Computed values

| crystal | symmetry | system | experiment | functional | result |
|---|---|---|---|---|---|
| beta-indium monoselenide | - | +2.25% shear strain between [11-20] and [1-100] | InSe (P63/mmc): band gap 1.34 eV (as the energy of the lowest free exciton, at 17 K, by optical absorption, on a single crystal) | r2SCAN+D3(BJ) | calculated smallest direct gap 0.862 eV |
| I2 S2 Zr1 | P$\bar{1}$ | +1.5% biaxial strain in the (001) plane | - | HSE06+D3 | calculated smallest direct gap 2.225 eV; energy relative to the unstrained cell 2.603 meV/atom; mean in-plane stress, positive in tension 0.914 GPa |
| Ag2 Sr1 Te2 | I4/mmm | - | - | r2SCAN+D3(BJ) | calculated smallest direct gap 0.913 eV |
| GaBiTe | Pnma | - | - | HSE | calculated smallest direct gap 0.860 eV |
| C3 Si2 | C2/m | +2% uniaxial strain along [100], other dimensions held | - | TASK | calculated smallest direct gap 1.988 eV |
| K2In2S3Te | C2 | -1% biaxial strain in the (010) plane | - | r²SCAN | calculated smallest direct gap 2.280 eV |
| Cd1 O6 Pt1 Sr3 | C2/c | on the lattice of Sr3CuPtO6 | - | GGA-PBEsol | calculated smallest direct gap 2.403 eV |
| LaInS2 | R-3m | - | - | evGW0@r2SCAN | calculated smallest direct gap 2.990 eV |